{"compound": "Pt2Pd2CoNi3", "space_group": "C2/m", "method": "PBEsol", "polycrystalline Poisson's ratio ν (Hill average)": 0.315, "vL (polycrystal) [km s⁻¹]": 5.150, "transverse sound velocity vt of the polycrystalline aggregate [km s⁻¹]": 2.677, "Debye temperature from elastic constants [K]": 381.7}
{"compound": "cubic Cd₄LaY", "space_group": "#216", "method": "PBEsol", "polycrystalline Poisson's ratio ν (Hill average)": 0.291, "vL (polycrystal) [km s⁻¹]": 3.661, "transverse sound velocity vt of the polycrystalline aggregate [km s⁻¹]": 1.988, "Debye temperature from elastic constants [K]": 228.9}
{"compound": "Cd2PtAg", "space_group": "Pmmm", "method": "PBEsol", "polycrystalline Poisson's ratio ν (Hill average)": 0.370, "vL (polycrystal) [km s⁻¹]": 3.713, "transverse sound velocity vt of the polycrystalline aggregate [km s⁻¹]": 1.684, "Debye temperature from elastic constants [K]": 218.5}
{"compound": "orthorhombic Sr₂AlAu", "space_group": "#38", "method": "PBEsol", "polycrystalline Poisson's ratio ν (Hill average)": 0.350, "vL (polycrystal) [km s⁻¹]": 3.015, "transverse sound velocity vt of the polycrystalline aggregate [km s⁻¹]": 1.447, "Debye temperature from elastic constants [K]": 155.0}
{"compound": "Hf3ZrN", "space_group": "Pm-3m", "method": "r2SCAN", "polycrystalline Poisson's ratio ν (Hill average)": 0.272, "vL (polycrystal) [km s⁻¹]": 4.698, "transverse sound velocity vt of the polycrystalline aggregate [km s⁻¹]": 2.631, "Debye temperature from elastic constants [K]": 331.3}
{"compound": "La6Al2O", "space_group": "Fm-3m", "method": "PBEsol", "polycrystalline Poisson's ratio ν (Hill average)": 0.233, "vL (polycrystal) [km s⁻¹]": 3.560, "transverse sound velocity vt of the polycrystalline aggregate [km s⁻¹]": 2.102, "Debye temperature from elastic constants [K]": 230.8}
{"compound": "cubic BaSr₃Pd", "space_group": "#221", "method": "r2SCAN", "polycrystalline Poisson's ratio ν (Hill average)": 0.267, "vL (polycrystal) [km s⁻¹]": 3.023, "transverse sound velocity vt of the polycrystalline aggregate [km s⁻¹]": 1.704, "Debye temperature from elastic constants [K]": 156.8}
{"compound": "cubic TaIr₇", "space_group": "#225", "method": "PBEsol", "polycrystalline Poisson's ratio ν (Hill average)": 0.246, "vL (polycrystal) [km s⁻¹]": 5.500, "transverse sound velocity vt of the polycrystalline aggregate [km s⁻¹]": 3.190, "Debye temperature from elastic constants [K]": 433.7}
{"compound": "ZrVRu2", "space_group": "P4/mmm", "method": "PBEsol", "polycrystalline Poisson's ratio ν (Hill average)": 0.400, "vL (polycrystal) [km s⁻¹]": 5.520, "transverse sound velocity vt of the polycrystalline aggregate [km s⁻¹]": 2.256, "Debye temperature from elastic constants [K]": 308.2}
{"compound": "YNbO4", "space_group": "F-43m", "method": "vdW-DF3-opt1", "polycrystalline Poisson's ratio ν (Hill average)": 0.438, "vL (polycrystal) [km s⁻¹]": 6.056, "transverse sound velocity vt of the polycrystalline aggregate [km s⁻¹]": 2.014, "Debye temperature from elastic constants [K]": 214.9}
{"compound": "cubic VRhSn", "space_group": "#216", "method": "r2SCAN", "polycrystalline Poisson's ratio ν (Hill average)": 0.358, "vL (polycrystal) [km s⁻¹]": 5.270, "transverse sound velocity vt of the polycrystalline aggregate [km s⁻¹]": 2.479, "Debye temperature from elastic constants [K]": 315.9}
{"compound": "cubic Hf₃ZrO", "space_group": "#221", "method": "HSE06", "polycrystalline Poisson's ratio ν (Hill average)": 0.245, "vL (polycrystal) [km s⁻¹]": 4.669, "transverse sound velocity vt of the polycrystalline aggregate [km s⁻¹]": 2.712, "Debye temperature from elastic constants [K]": 339.0}
{"compound": "cubic HfAuIn", "space_group": "#216", "method": "PBEsol", "polycrystalline Poisson's ratio ν (Hill average)": 0.300, "vL (polycrystal) [km s⁻¹]": 4.040, "transverse sound velocity vt of the polycrystalline aggregate [km s⁻¹]": 2.158, "Debye temperature from elastic constants [K]": 257.1}
{"compound": "cubic BaY₃Pd", "space_group": "#221", "method": "LDA", "polycrystalline Poisson's ratio ν (Hill average)": 0.315, "vL (polycrystal) [km s⁻¹]": 3.836, "transverse sound velocity vt of the polycrystalline aggregate [km s⁻¹]": 1.995, "Debye temperature from elastic constants [K]": 207.9}
{"compound": "Mn3Co", "space_group": "Pm-3m", "method": "GAM", "remark": "doubtful", "polycrystalline Poisson's ratio ν (Hill average)": 0.261, "vL (polycrystal) [km s⁻¹]": 7.242, "transverse sound velocity vt of the polycrystalline aggregate [km s⁻¹]": 4.117, "Debye temperature from elastic constants [K]": 623.2}
{"compound": "orthorhombic CoNiAgCu", "space_group": "#25", "method": "PBEsol", "polycrystalline Poisson's ratio ν (Hill average)": 0.349, "vL (polycrystal) [km s⁻¹]": 5.064, "transverse sound velocity vt of the polycrystalline aggregate [km s⁻¹]": 2.439, "Debye temperature from elastic constants [K]": 353.7}
{"compound": "pyrite-type RuO₂", "experimental value": "RuO2 (P42/mnm): Debye temperature = 587 K (single crystal, calorimetric, T^3 term of specific heat)", "method": "PBEsol", "polycrystalline Poisson's ratio ν (Hill average)": 0.280, "vL (polycrystal) [km s⁻¹]": 8.198, "transverse sound velocity vt of the polycrystalline aggregate [km s⁻¹]": 4.533, "Debye temperature from elastic constants [K]": 714.5}
{"compound": "NbRuP", "space_group": "F-43m", "method": "PBEsol", "polycrystalline Poisson's ratio ν (Hill average)": 0.347, "vL (polycrystal) [km s⁻¹]": 6.398, "transverse sound velocity vt of the polycrystalline aggregate [km s⁻¹]": 3.096, "Debye temperature from elastic constants [K]": 410.0}
{"compound": "cubic MgScPtRh", "space_group": "#216", "method": "optPBE-vdW", "polycrystalline Poisson's ratio ν (Hill average)": 0.377}
{"compound": "hexagonal TiVGe", "space_group": "#189", "method": "PBEsol", "polycrystalline Poisson's ratio ν (Hill average)": 0.318, "vL (polycrystal) [km s⁻¹]": 6.261, "transverse sound velocity vt of the polycrystalline aggregate [km s⁻¹]": 3.233, "Debye temperature from elastic constants [K]": 439.8}
{"compound": "K2SrOsO6", "space_group": "Fm-3m", "method": "r2SCAN", "polycrystalline Poisson's ratio ν (Hill average)": 0.308, "vL (polycrystal) [km s⁻¹]": 5.233, "transverse sound velocity vt of the polycrystalline aggregate [km s⁻¹]": 2.756, "Debye temperature from elastic constants [K]": 365.8}
{"compound": "cubic Pd₃Pb", "space_group": "#221", "method": "PBEsol", "polycrystalline Poisson's ratio ν (Hill average)": 0.346, "vL (polycrystal) [km s⁻¹]": 4.189, "transverse sound velocity vt of the polycrystalline aggregate [km s⁻¹]": 2.034, "Debye temperature from elastic constants [K]": 267.5}
{"compound": "CsCl-type CoAl", "experimental value": "Debye temperature = 630 K (calorimetric, adiabatic low-temperature calorimetry)", "method": "PET-OMAD-S (machine-learned potential)", "polycrystalline Poisson's ratio ν (Hill average)": 0.238, "vL (polycrystal) [km s⁻¹]": 7.237, "transverse sound velocity vt of the polycrystalline aggregate [km s⁻¹]": 4.244, "Debye temperature from elastic constants [K]": 625.3}
{"compound": "fluorite-type PtAl₂", "method": "PET-OMAD-S (machine-learned potential)", "polycrystalline Poisson's ratio ν (Hill average)": 0.347, "vL (polycrystal) [km s⁻¹]": 4.896, "transverse sound velocity vt of the polycrystalline aggregate [km s⁻¹]": 2.370, "Debye temperature from elastic constants [K]": 307.9}